DFT results

1. LiNbO3-type ZnSnO3 (R3c): r²SCAN+D3(BJ)-ATM static dielectric constant ε_0 15.5
2. MnSiO3 (R-3), -0.8% equibiaxial strain in (0001): GGA-PBEsol mean atomic volume 9.3 Å³/atom; vs observed: unstrained MnSiO3 (P-1): volume 11.60 Å³/atom (diffraction)
3. wurtz-stannite MgCu2SiSe4, +2.4% strain applied along the [010] axis: r²SCAN+D3(BJ)-ATM strain energy per atom 2.612 meV atom⁻¹, uniaxial tensile stress (negative in compression) 1.618 GPa
4. Zn5Cu4 (I4/mmm), at a pressure of 8 GPa: GGA-PBEsol lowest optical phonon frequency at Γ (imaginary shown as negative) 116.1 cm-1